DFT results

According to DFT-PBE, monoclinic In4NPAs2 (space group Pm) (ordered Pm structure with 46% unlike-atom pairs) has a volume of 25 Å^3/atom.
At the DFT-r2SCAN level, orthorhombic Na9Sn4 (space group Cmcm) (+3% (001) biaxial strain, out-of-plane dimension fixed) shows an electronic density of states near the Fermi level (within about 0.4 eV) of 0.293 states/eV per atom, an energy difference ΔE with respect to the unstrained lattice of 8.653 meV per atom and an average in-plane normal stress (+ tensile, − compressive) of 1.539 GPa.
At the DFT-PBEsol level, CSi5 (space group C2/m) shows an electronic density of states near the Fermi level (within about 0.4 eV) of 0.091 states/eV per atom.
According to MACE-MPA-0 (machine-learned potential), Ru ((11-20) plane strained biaxially by -3.6%) has a volume of 13 Å^3/atom. Measurements on unstrained Ru (P63/mmc) find a volume of 13.55 Å³/atom (diffraction).
At the DFT-PBEsol level, LuGaPAs (space group Pmm2) (-0.8% biaxial strain in the (010) plane) shows a softest optical mode frequency at q = 0 (negative if unstable) of 43.57 cm-1.
At the DFT-PBEsol level, monoclinic TaNb2N3 (space group Cm) ((001) plane strained biaxially by -0.8%) shows a calculated band-gap energy of 0.0 eV.
At the r2SCAN0 level, orthorhombic LaYO3 (space group Pnma) shows a calculated band-gap energy of 7.5 eV.
At the DFT-PBEsol level, Zr2SiPb (space group Pmn21) (-3% uniaxial strain along [010]) shows an energy difference ΔE with respect to the unstrained lattice of 6.366 meV per atom and a uniaxial tensile stress (negative in compression) of -3.364 GPa.
According to DFT-PBEsol, a sheet of SiP (-2% biaxial strain in its plane) (remark: doubtful: the result may have an error that comes from the set-up or the analysis) has an average electron effective mass of 0.35 mₑ.
At the DFT-PBEsol level, rhombohedral ordered Cd0.5Zn0.5SiO3 (space group R3) (uniaxial [1-100] strain of +3%) shows an average electron effective mass of 0.31 mₑ.
According to PET-OMat-S (machine-learned potential), orthorhombic FeCoPtNi (space group Pmmm) has a volume of 12 Å^3/atom.
At the SevenNet-l3i5 (machine-learned potential) level, Ru4SiGe3 (space group R3) shows a single-crystal elastic constant C44 of 38.82 GPa, a VRH Poisson's ratio of 0.348, a longitudinal wave velocity of the polycrystalline aggregate of 4.712 km/s, a shear sound speed (polycrystalline) of 2.275 km/s and a Debye temperature ΘD from the average sound velocity of 312.8 K.